DFT results

formula  space group  case  method  remark  result  measured
VO2(R)  -  on the lattice of CrO2  vdW-DF-C09  -  average DOS within approximately ±0.2 eV of the Fermi level 0.538 states/eV per atom; spin polarization P close to the Fermi level 96.99 %; max. atomic spin moment m_s 1.008 μB  -
tetragonal AgAl3As2Te2  No. 115  -  DFT (r2SCAN)  -  atomic volume 26.6 Å^3/atom  -
monoclinic Mg5NiO6  No. 12  -  r2SCAN+rVV10  -  atomic volume 9.2 Å^3/atom  -
Ba3AsBr3  Pm-3m  -  PET-OMat-S (machine-learned potential)  -  longitudinal wave velocity of the polycrystalline aggregate 3.308 km s⁻¹; polycrystalline transverse sound velocity 1.932 km s⁻¹; Debye temperature Θ_D from the average sound velocity 183.1 K  -
tetragonal BaCrNiAs2  No. 119  at 12 GPa  DFT (r2SCAN)  -  calculated bandgap 0.00 eV  -
orthorhombic IrAsTe  No. 29  -  r2SCAN0  -  calculated minimum direct energy gap 2.692 eV  -
rhombohedral CdHg3S3Se  No. 160  -  DFT-PBEsol  -  C44 13.53 GPa; isotropic Poisson ratio (VRH) 0.377; longitudinal wave velocity of the polycrystalline aggregate 3.341 km s⁻¹; polycrystalline transverse sound velocity 1.487 km s⁻¹; Debye temperature Θ_D from the average sound velocity 168.2 K  -
tetragonal SrClI  No. 129  -  DFT-PBEsol  -  atomic volume 30.4 Å^3/atom  -
tetragonal SbSO  No. 139  -1% uniaxial strain along [110]  AM05  -  softest optical mode frequency at q = 0 (negative if unstable) 44.55 cm⁻¹  -
hexagonal ZrW2AlC2  No. 194  -  DFT (r2SCAN)  -  atomic volume 13.1 Å^3/atom  -
tetragonal HfThBr8  No. 119  on the lattice of HfThCl8  DFT-PBEsol  -  softest optical mode frequency at q = 0 (negative if unstable) -54.80 cm⁻¹  -
ScAlB4  P6/mmm  1 + 1 superlattice  DFT (r2SCAN)  -  atomic volume 9.2 Å^3/atom  -
tetragonal BaGa2  No. 141  -  DFT-PBEsol  doubtful  direction-averaged Drude plasma frequency 2.839 eV; in-plane Drude plasma frequency 2.654 eV; ω_p ∥ c 3.178 eV  -
monoclinic CsZnAs  No. 12  at 2 GPa  DFT (r2SCAN)  without LO-TO splitting  top zone-centre optical mode 277 cm⁻¹  -
rhombohedral YAsO3  No. 160  on the lattice of InAsO3  hybrid DFT (HSE06)  -  calculated bandgap 5.62 eV  -
rhombohedral Ti2GaS  No. 160  -  DFT-PBEsol  -  C13 98.78 GPa; C33 182.2 GPa; C44 96.59 GPa; isotropic Poisson ratio (VRH) 0.278; longitudinal wave velocity of the polycrystalline aggregate 6.281 km s⁻¹; polycrystalline transverse sound velocity 3.482 km s⁻¹  -
monoclinic SnPbGe3Si3  No. 6  -  hybrid DFT (HSE06)  -  maximum zone-centre vibrational frequency of the computational cell 376.5 cm⁻¹; mixing energy relative to Sn2Ge3Si3 and Pb2Ge3Si3 in the Amm2 structure 1.783 meV atom⁻¹  -
trigonal InGaTe  No. 156  -  AM05  -  calculated bandgap 0.00 eV  -
ZnCdSn2P2As2  C2  +1% uniaxial strain along [001]  hybrid DFT (HSE06)  -  calculated minimum direct energy gap 0.870 eV; energy relative to the unstrained structure 0.462 meV atom⁻¹; uniaxial tensile stress (negative in compression) 0.592 GPa  -
orthorhombic Ga2AlN3  No. 44  +1% biaxial strain in the (001) plane  M06  -  calculated bandgap 4.37 eV  Ga2AlN3 (alloy, P63mc): band gap 4.09 eV (film, photoluminescence peak)
monoclinic PbMgCd2Zn2Se6  No. 8  -  hybrid DFT (HSE06)  doubtful  hole effective mass (harmonic mean over directions) 1.522 m0  -
cubic NiPt3Al8  No. 221  -  OFR2  -  atomic volume 16.4 Å^3/atom  -
tetragonal Ti4CuAg  No. 123  -  DFT-PBEsol  -  average DOS within approximately ±0.2 eV of the Fermi level 0.628 states/eV per atom  -
Sc4ZrTiIn6  I4/mmm  -  PET-OMat-S (machine-learned potential)  -  softest optical mode frequency at q = 0 (negative if unstable) 66.10 cm⁻¹  -